DFT results

* AuAg4 (space group I4/m), at 2.5 GPa: DFT-HSE06 lowest optical phonon at the zone centre (negative if imaginary) 89.16 cm⁻¹
* ZrPd3Au2 (space group Cmmm): optB86b-vdW density of states within about 0.2 eV of the Fermi level 0.354 states/eV per atom
* CsPtH2 (space group Cmcm): DFT-PBEsol volume 21.6 Å³ per atom
* CaIr3B (space group Pm-3m): optPBE-vdW density of states within about 0.2 eV of the Fermi level 0.432 states/eV per atom
* Ti3Pt (space group Pm-3n), ε_biax = -1% in the (111) plane: DFT-r2SCAN (remark: without LO-TO splitting) top optical phonon 313 cm⁻¹
* Fe3GaSn2 (space group P6/mmm): MACE-MPA-0 (machine-learned potential) bulk modulus 106 GPa
* RbLiGeF6 (space group P312): AM05 mean electronic relative permittivity 1.911, long-wavelength refractive index (mean over directions) 1.382, birefringence (extraordinary less ordinary index) -0.004
* InAlS3 (space group R3m), ε_biax = +1.5% in the (0001) plane: DFT (LDA) energy relative to the unstrained cell 3.662 meV/atom, mean in-plane stress, positive in tension 1.872 GPa
* cubic BP, -1% [110] uniaxial strain: B1WC calculated smallest direct gap 4.252 eV [experiment: BP (F-43m): smallest direct gap 4.25 eV (film, photo- and electroreflectance)]
* Ge3Si5 (space group R3m), +1.6% uniaxial strain along [0001], other dimensions held: DFT-PBEsol (remark: without LO-TO splitting) top optical phonon 480 cm⁻¹
* N2SeS2O2 (space group C2/c), at a pressure of 1.5 GPa: optB86b-vdW calculated band gap 1.32 eV
* AuZn5 (space group P-62m): DFT (LDA) density of states within about 0.2 eV of the Fermi level 0.166 states/eV per atom
* Ba2AgCuSb2 (space group P-6m2): DFT-HSE06 mean electron mass 0.27 electron masses
* Zr2Ge (space group I4/mcm): HISS+SOC (remark: without LO-TO splitting) top optical phonon 263 cm⁻¹
* Al2NP (space group P3m1), at a pressure of 5 GPa: DFT-HSE06 volume 14.3 Å³ per atom
* InAu2AsS4 (space group P1): DFT-r2SCAN (remark: doubtful: this method may have relaxed the cell to another structure than the given one) mean electronic relative permittivity 6.598
* Mg2Ti2Au2AgZn (space group P-4m2): rVV10 volume 17.5 Å³ per atom
* PbSi2CGe2 (space group Cm): SevenNet-0 (machine-learned potential) volume 21.4 Å³ per atom
* CaScCu2Pb2 (space group P-3m1): DFT-HSE06 lowest optical phonon at the zone centre (negative if imaginary) 53.63 cm⁻¹
* LaRh2B2C (space group I4/mmm): MACE-MPA-0 (machine-learned potential) (remark: without LO-TO splitting) top optical phonon 1206 cm⁻¹
* Cs3K3TeS2Se3 (space group R3): HISS mean electron mass 0.41 electron masses
* SnHg5Se5Te (space group P3m1): DFT-HSE06 (remark: doubtful: it includes the strain energy of another functional's geometry) energy of formation -0.16 eV per atom
* InNiSn (space group F-43m): OFR2 energy of formation -0.22 eV per atom
* LiCd2GaS4 (space group I-42m): DFT-PBEsol (remark: without LO-TO splitting) top optical phonon 347 cm⁻¹
* TaWSe3S (space group Pm), ε_biax = -1.5% in the (001) plane: HSE06+D3(BJ) density of states within about 0.2 eV of the Fermi level 0.334 states/eV per atom, energy relative to the unstrained cell 7.397 meV/atom, mean in-plane stress, positive in tension -4.288 GPa
* VGa (space group Cmmm): RPA@r2SCAN energy of formation -0.26 eV per atom
* Ga2Se2S (space group Cm), (100) biaxial strain, ε∥ = -4.5%, ε⊥ = 0: HSE06+D3(BJ) calculated band gap 1.62 eV
* NbRuPtCu (space group Pmmm): DFT-r2SCAN energy of formation -0.37 eV per atom
* TaIr (space group P4/mmm): vdW-DF3-opt1 lowest optical phonon at the zone centre (negative if imaginary) 122.5 cm⁻¹
* SnGe3O4 (space group P1), ε_biax = +1.5% in the (001) plane: DFT-HSE06 calculated smallest direct gap 2.489 eV
* Ag2Cu (space group I4/mmm): HISS density of states within about 0.2 eV of the Fermi level 0.218 states/eV per atom, mean Fermi velocity 13.29 10⁵ m/s
* D022-type Ni3Al: DFT (LDA) volume 10.6 Å³ per atom